DFT results

Crystal, Symmetry, System, Method, Remark, Result, experimental value
trigonal Sc3In5BAl3N12, "P31m, no. 157", -, DFT (PBEsol), -, c33 258.3 GPa; c44 49.20 GPa; maximum phonon frequency at Γ (simulation cell) 770.6 cm^-1; Poisson's ratio (Voigt–Reuss–Hill average) 0.328; longitudinal wave speed cL in a polycrystal 6.832 km s⁻¹; isotropic aggregate VS 3.457 km s⁻¹, -
monoclinic ordered Hf0.5Zr0.5SSe, "Cm, no. 8", -, DFT (PBE), -, theoretical Eg 0.45 eV, -
trigonal ordered Sn0.25Si0.75(11-20), "P3m1, no. 156", "4.0 Å film, hydrogen-capped", LAK, -, ionization potential (IP) 5.73 eV, -
hexagonal titania, "P6_3/mmc, no. 194", -, rigid-ion Morse (force field), -, mean atomic volume 23.3 Å3/atom, TiO2 (P42/mnm): volume 10.40 Å³/atom (diffraction)
orthorhombic ordered Hf0.5Ti0.5N, "Pmmn, no. 59", "point defect Sn_Ti, 1 in 8", DFT (PBEsol), -, "near-Fermi-level density of states (DOS, window half-width ≈ 0.4 eV) 0.342 states/eV per atom", -
CuBiOTe, P4/nmm, "neutral Bi vacancy, 32-atom cell", DFT (PBE), -, "near-Fermi-level density of states (DOS, window half-width ≈ 0.4 eV) 0.259 states/eV per atom", -
trigonal ordered Zn0.25Cd0.75Cl1.5Br0.5, "P3m1, no. 156", -, PBE+D3(BJ), -, bulk modulus 20 GPa, -
trigonal ordered In0.75Ga0.25Se0.75S0.25, "P3m1, no. 156", -, MACE-MPA-0+D3(BJ) (machine-learned potential), -, mean atomic volume 27.9 Å3/atom, -
monoclinic La3Y3Nb2O14, "Pm, no. 6", -, DFT (PBE), doubtful, average electron effective mass 1.48 mₑ, -
LiF, Fm-3m, "(001) surface, 5.9 Å film", DFT (PBE), doubtful: it includes the strain energy of another functional's geometry, surface energy 0.17 J m⁻², "LiF (Fm-3m): surface energy 0.34 J/m² (single crystal, solid-vapour)"
trigonal HfSnS3Se, "P3m1, no. 156", "point defect Cl_S (site 2 of 3), 1 in 12", PBE+D3(BJ), doubtful, net spin magnetisation per cell 0.331 μ_B; highest spin magnetic moment among all atomic sites 0.048 μ_B, -
orthorhombic Mo2SBr2, "Cmcm, no. 63", "point defect S_i[0], 30-atom cell", rVV10, -, theoretical largest eigenvalue gap in the neighborhood of the Fermi level 0.969 eV; theoretical energy of the lowest unoccupied state relative to the highest occupied state 0.969 eV, "Mo2SBr2 (Cmcm): band gap 1.64 eV (single crystal, direct, freshly cleaved bulk crystal surface, p-type, scanning tunneling spectroscopy)"
Ge, I4/mmm, "(101) surface, 10.3 Å film, hydrogen-capped", DFT-LDA, -, ionization potential (IP) 4.48 eV, -
hexagonal ZrMoSe4, "P-6m2, no. 187", "point defect Zr_Mo[0], 24-atom cell", r2SCAN meta-GGA, -, "near-Fermi-level density of states (DOS, window half-width ≈ 0.4 eV) 0.381 states/eV per atom", -
trigonal Ge4Si3C, "P3m1, no. 156", "point defect Sn_Ge (site 3 of 4), 1 in 16", DFT-LDA, -, "near-Fermi-level density of states (DOS, window half-width ≈ 0.4 eV) 0.109 states/eV per atom", -
Ga3AlPAs3, Cm, "(010) surface, 4.0 Å film", r2SCAN meta-GGA, -, average nearest-neighbour interatomic distance 2.346 Å; distance between the top and bottom atomic planes of the slab 2.557 Å; minimum nearest-neighbour distance 2.283 Å, -
NaI, Fm-3m, "(110) surface, 6.8 Å film", DFT (PBEsol), -, "theoretical direct gap Eg,dir 2.991 eV", "bulk NaI (rock salt, Fm-3m): band gap 5.9 eV (mostly low-temperature values)"
tetragonal IrPd, "P4/mmm, no. 123", -, DFT (PBEsol), -, c-axis resistivity–mean free path product 4.683 10⁻¹⁶ Ω m²; enthalpy of mixing ΔH_mix with respect to pure Fm-3m palladium and Fm-3m iridium 175.0 meV atom⁻¹, -
rhombohedral Ti2CN(11-20), "R-3m, no. 166", 6.1 Å film, DFT (PBE), -, surface energy 3.09 J m⁻², -
LiHS, Pmc21, -, DFT (PBEsol), -, lattice parameter along the a axis 6.110 Å; b-axis lattice constant 3.865 Å; length of lattice vector c 7.725 Å, "a = 6.149, b = 3.938, c = 7.834 Å (diffraction, on the paper's own axes)"
monoclinic BeHgZnTe3(010), "Cm, no. 8", 4.3 Å film, PBE+D3(BJ), doubtful: it includes the strain energy of another functional's geometry, surface energy 0.43 J m⁻², -
rhombohedral CdSnS2, "R3m, no. 160", "two-dimensional structure, 2 layers", PBE0@PBE, -, theoretical Eg 2.20 eV, -
hexagonal Be2Mn(10-10), "P6_3/mmc, no. 194", 10.7 Å film, DFT (PBE), doubtful, "near-Fermi-level density of states (DOS, window half-width ≈ 0.2 eV) 0.768 states/eV per atom", -
monoclinic AgAl5, "C2/m, no. 12", "point defect Zn_Ag, 1 in 6", r2SCAN meta-GGA, -, "near-Fermi-level density of states (DOS, window half-width ≈ 0.4 eV) 0.348 states/eV per atom", -